First-principles data

1. orthorhombic CsK2AuO2 in Pnma: r²SCAN volume 23.8 Å³/atom; vs observed: volume = 23.91 Å³/atom (diffraction)
2. monoclinic Cr2Nb4O13 in C2/m: r²SCAN+U volume 15.2 Å³/atom
3. hexagonal HoAl3C3 in P6_3/mmc: GGA-PBE bulk modulus 160 GPa
4. tetragonal KBaBiTeO6 in P4/nmm: HSE volume 15.2 Å³/atom
5. TlIrS2 in P63/mmc: r²SCAN+rVV10 density 9.52 g/cm³, energy above competing phases 29 meV/atom, cohesive energy 4.48 eV/atom
6. tetragonal LaSbTe in I4/mmm: GGA-PBE theoretical band gap 0.00 eV
7. MoIr6Sn in P-6m2: GGA-PBE density 18.65 g/cm³, cohesive energy 6.79 eV/atom, states at Fermi level 0.70 per eV per atom
8. orthorhombic CuHgSCl in Pmma: DD-r²SCANH with spin-orbit coupling theoretical band gap 2.49 eV; vs observed: CuHgSCl (orthorhombic): band gap = 1.52 eV (298 K)
9. cubic RbCaH3 in Pm-3m: AFQMC on cohesion (against r²SCAN) correction by AFQMC to the cohesive energy -0.03 eV per atom
10. triclinic CoSeO3·H2O in P-1: r²SCAN+U theoretical band gap 3.74 eV
11. orthorhombic NaFeC2 in Amm2: r²SCAN largest atomic moment 2.83 μB, magnetisation 0.67 T, size of the spin polarisation at Fermi level 100 %, lead of parallel spins over the best other order 34.1 meV per magnetic atom
12. orthorhombic ScTaB4 in Pmmm: GGA-PBE net magnetic moment 0.00 μB/atom